* CuAlO2 [Pna21]: HSE volume 11.1 Å³/atom [measured: CuAlO2 (R-3m): volume 10.04 Å³/atom (diffraction)]
* trigonal Mo3GaSi5 [P3221]: r²SCAN volume 13.6 Å³/atom
* hexagonal B11C12N9 [P-6m2]: r²SCAN volume 9.5 Å³/atom
* orthorhombic AuVO3 [Pbcm]: r²SCAN volume 16.4 Å³/atom
* Ca2Mg2As2Se [R-3m]: r²SCAN volume 24.2 Å³/atom
* monoclinic LiZnSiO3(OH) [P21]: r2SCAN+D4 volume 10.0 Å³/atom
* hexagonal GeS [P63mc]: optB86b-vdW volume 21.5 Å³/atom [measured: GeS (Pnma): volume 20.54 Å³/atom (diffraction)]
* CsKPd [Pnma]: r²SCAN volume 39.2 Å³/atom
* monoclinic PbSnS2 [P21/c]: HSE06+D3 volume 23.9 Å³/atom
* trigonal MgScHfN3 [P3112]: r²SCAN volume 11.2 Å³/atom
* tetragonal SrCa4O5 [I4/m]: r²SCAN volume 14.5 Å³/atom
* monoclinic Bi2Sb4O13 [C2/c]: r²SCAN volume 12.6 Å³/atom
* tetragonal Ni2CuSi [P4/mmm]: r²SCAN volume 10.8 Å³/atom
* triclinic Ta35WN18 [P1]: r²SCAN volume 13.2 Å³/atom
* orthorhombic BiVS3 [Pnma]: r2SCAN+rVV10 volume 20.7 Å³/atom
* cubic Pb2TiGeO6 [Fm-3m]: r²SCAN volume 11.7 Å³/atom